First-principles data

With r²SCAN+rVV10, we obtain for GaSbCl6 [P21/c] a theoretical E_gap of 3.88 eV.

Calculations on Ir6Mg [R-3] with r²SCAN yield a theoretical E_gap of 0.00 eV.

With DD-r²SCANH with spin-orbit coupling, we obtain for NaGeBr3 [R-3] a theoretical E_gap of 5.21 eV.

With HSE, we obtain for La2ThO4Te [P4/mmm] a theoretical E_gap of 2.74 eV.

With r²SCAN+rVV10, we obtain for AgI3 [Cm] a theoretical E_gap of 0.19 eV.

Calculations on RhCaH3 [P63/mmc] with r²SCAN yield a theoretical E_gap of 0.00 eV.

Calculations on ScGa2N3 [Cmc21] with HSE yield a theoretical E_gap of 4.27 eV.

Calculations on W2O9B2 [Pc] with HSE yield a theoretical E_gap of 3.92 eV.

Calculations on ZnCd3Te4 [I-42m] with HSE yield a theoretical E_gap of 1.71 eV.

In the lab, MnSe (NaCl type, Fm-3m) shows a band gap of 2.5 eV. With HSE, we obtain for NiAs-type manganese(II) selenide [P63/mmc] a theoretical E_gap of 2.11 eV.

With r²SCAN, we obtain for AcBO3 [P21/m] a theoretical E_gap of 5.03 eV.

Experiment gives NbS2Cl2 (C2/m) a band gap of 1.89 eV (single crystal, 298 K, indirect, optical absorption). With G0W0 with spin-orbit coupling, we obtain for NbS2Cl2 [C2/m] a theoretical E_gap of 2.98 eV.

Calculations on K5C2N7 [I4/mmm] with HSE yield a theoretical E_gap of 3.89 eV.

Calculations on Zr2HI3Br3 [Amm2] with optB86b-vdW yield a theoretical E_gap of 0.00 eV.

With HSE, we obtain for Li2TiBr6 [P-31m] a theoretical E_gap of 2.59 eV.

In the lab, GaS (P63/mmc) shows a band gap of 2.5 eV. With HSE, we obtain for beta-GaS [P63/mmc] a theoretical E_gap of 2.33 eV.

With HSE, we obtain for SnKO2F [P4/mmm] a theoretical E_gap of 1.54 eV.

Measurements on HgI (I4/mmm) find a band gap of 2.37 eV (at 300 K, by optical absorption, on a single crystal). Calculations on HgI [R-3m] with HSE06+D3 yield a theoretical E_gap of 2.57 eV.

With r²SCAN, we obtain for cubic sodium tetraselenophosphate [I-43m] a theoretical E_gap of 1.54 eV.

Calculations on VReO6 [P1] with r²SCANh yield a theoretical E_gap of 2.29 eV.

Calculations on AuBaGe [P63/mmc] with r²SCAN yield a theoretical E_gap of 0.00 eV.

Calculations on Pr3Ga5O12 [Ia-3d] with HSE (remark: 4f levels left out) yield a theoretical E_gap of 4.86 eV.

With HSE06+D3, we obtain for tungsten diiodide dioxide [Imm2] a theoretical E_gap of 0.77 eV.

With HSE, we obtain for TiLi3KSe4 [P-43m] a theoretical E_gap of 3.31 eV.

With GGA-PBE, we obtain for SrSn2Bi [P4/mmm] a theoretical E_gap of 0.00 eV.

With HSE, we obtain for potassium tricyanomethide [R-3c] a theoretical E_gap of 5.06 eV.

With HSE, we obtain for Hg2CNCl [P4mm] a theoretical E_gap of 1.94 eV.

Calculations on Au3TaTe4 [P-43m] with DD-r²SCANH with spin-orbit coupling yield a theoretical E_gap of 1.74 eV.

Calculations on MgYLiAs2 [P3m1] with HSE yield a theoretical E_gap of 1.37 eV.

In experiments on NaInS2 (R-3m), the band gap is 2.3 eV. With GW (G₀W₀@r²SCAN), we obtain for NaInS2 [R-3m] a theoretical E_gap of 3.28 eV.

Calculations on NdPb2NaS4 [P4/mmm] with HSE (remark: 4f levels left out) yield a theoretical E_gap of 0.86 eV.

Measurements on LaNbO4 (monoclinic fergusonite, C2/c) find a band gap of 4.35 eV (powder, UV-vis diffuse reflectance). Calculations on t-lanthanum orthoniobate (start: r²SCAN) with GW (G₀W₀@r²SCAN) yield a theoretical E_gap of 6.34 eV.